First-principles data

| Crystal | Symmetry | System | lab value | Functional | Remark | Result |
|---|---|---|---|---|---|---|
| GaBP2 | P-4m2, No. 115 | (100) surface plane, 5.3 Å film | - | PBE | - | WF 5.23 eV |
| TaC | I4/mmm, No. 139 | boron incorporated on the carbon sublattice, under -1.6% of biaxial strain in the (001) plane, 1 in 16 | - | PBE | - | electronic DOS in a window of about ±0.4 eV centered on the Fermi energy 0.315 states/eV per atom |
| WCrO4 | P-421m, No. 113 | - | - | r2SCAN | - | largest atomic spin magnetic moment 2.150 μ_B |
| Ti3AlN4 | P-43m, No. 215 | neutral aluminum-site vacancy, 32-atom cell | - | r2SCAN | - | average outward relaxation of the first-neighbor shell around the defect 0.304 angstrom; largest atomic shift in the host crystal 0.304 angstrom |
| C14 CaMg2 | - | - | volume = 28.62 Å³/atom (diffraction) | PBEsol | - | volume 27.6 A^3/atom |
| SrCaSbI | P4/mmm, No. 123 | (110) surface plane, 9.9 Å film | - | HSE06+D4 | - | ionisation energy 3.83 eV |
| SrMgSe2 | P4/mmm, No. 123 | (110) surface plane, 14.8 Å film | - | HSE06@PBE | - | electron affinity (EA) 3.18 eV |
| cubic AlP | - | (110) surface plane, 5.8 Å film | bulk AlP (zincblende, F-43m): smallest direct gap = 3.62 eV (298 K) | PW91 | - | calculated minimum direct band gap 0.539 eV |
| GeO2 | P6322, No. 182 | - | GeO2 (phase not stated): formation enthalpy = -580 kJ/mol (298 K) | PBEsol | - | formation energy per atom -1.51 eV/atom |
| Ga2Al2Sb3As | R3m, No. 160 | - | - | PBE | - | θ_D from the mean sound velocity 278.6 K |
| HgZnSe2 | P3m1 | - | - | Stillinger-Weber (force field) | - | G_VRH 22.50 GPa; Hill-averaged Young's modulus 59.87 GPa; single-crystal elastic constant C11 100.4 GPa; single-crystal elastic constant C12 47.18 GPa; single-crystal elastic constant C13 38.57 GPa; single-crystal elastic constant C33 84.48 GPa |
| GeSi5C6 | P3m1 | neutral H interstitial, 48-atom cell, from the pure elements | - | revPBE+D3(BJ) | doubtful: it includes the strain energy of another functional's geometry | E_f 2.45 eV |
| S phase (MgCuAl2) | - | (001) surface plane, 10.7 Å film | - | PBE+D3(BJ) | - | electronic DOS in a window of about ±0.2 eV centered on the Fermi energy 0.463 states/eV per atom |
| TiWNi4 | C2/m, No. 12 | (100) surface plane, 3.9 Å film | - | revPBE | - | electronic DOS in a window of about ±0.2 eV centered on the Fermi energy 1.417 states/eV per atom |
| GeSiO4 | P21/c, No. 14 | (010) surface plane, 8.7 Å film | - | PBEsol | - | calculated bandgap energy 2.63 eV |
| monoclinic In2Ge2O7 | - | neutral oxygen-site vacancy (site 2 of 3), 33-atom cell, from the pure elements | - | PBE | - | E_f 2.80 eV |
| MnZnCl4 | - | two-dimensional (2D) nanosheet | - | LDA | - | electron affinity (EA) 4.90 eV |
| WMoC | P3m1 | (11-20) surface, 4.5 Å film | - | PBEsol | - | surface energy 3.51 J/m2 |
| Mg2Cd2CaZnO6 | Cm, No. 8 | - | - | PBEsol | - | formation energy per atom -1.92 eV/atom |
| wurtzite AlN | - | (11-20) surface plane, 6.2 Å film | AlN (wurtzite, P63mc): electron affinity = 1.9 eV (298 K) | HSE06@PBE | - | electron affinity (EA) 2.69 eV |
| C11b Cr2Al | I4/mmm, No. 139 | (100) surface plane, 7.3 Å film | - | LDA | doubtful: it includes the strain energy of another functional's geometry | surface energy 3.42 J/m2 |
| B27 FeB | - | (001) surface plane, 4.0 Å film | FeB (Pnma): work function = 3.6 eV | PBE | - | WF 4.77 eV |
| ScB12 | Fm-3m | (001) surface, 3.7 Å film | - | optB88-vdW | - | WF 6.18 eV |
| SiGe | P1 | neutral Si-on-Ge antisite (site 1 of 5), 30-atom cell, Si-rich | - | PBEsol | - | E_f 0.02 eV |
| CaMoO4 | I41/a, No. 88 | (001) surface plane, 8.3 Å film | - | r2SCAN | - | surface energy 0.56 J/m2 |
| RbAgC2N2 | R-3, No. 148 | - | - | PBE | - | theoretical density 2.458 g/cm³; average nearest-neighbour interatomic distance 1.631 angstrom; lattice parameter along the a axis 8.011 angstrom; unit-cell parameter c 26.84 angstrom; average distance from Ag to its 2 nearest neighbors 2.036 angstrom |
| HfGe2 | Cmcm, No. 63 | - | - | vdW-DF | - | electronic DOS in a window of about ±0.2 eV centered on the Fermi energy 0.245 states/eV per atom |
| cubic ZrN | - | (001) surface plane, 4.6 Å film | - | PBEsol | - | electronic DOS in a window of about ±0.2 eV centered on the Fermi energy 0.482 states/eV per atom |
| Fe | Im-3m | - | saturation moment per atom = 2.2 μB (bcc, 0 K) | LDA | - | net spin moment 1.96 μB per atom |
| HfTiZr2O8 | P-42m, No. 111 | - | - | LDA | - | calculated bandgap energy 3.36 eV |
| TaNbO5 | C2/m, No. 12 | - | - | r²SCAN+rVV10 | - | calculated widest band gap in the vicinity of the Fermi level 2.244 eV; calculated gap between the highest occupied and lowest unoccupied levels 2.244 eV |
| IrSbS | Pmn21, No. 31 | (100) surface plane, 9.6 Å film | - | LDA | - | average nearest-neighbour interatomic distance 2.370 angstrom; film thickness (nucleus to nucleus) 7.857 angstrom; minimum atomic pair distance r_min 2.213 angstrom |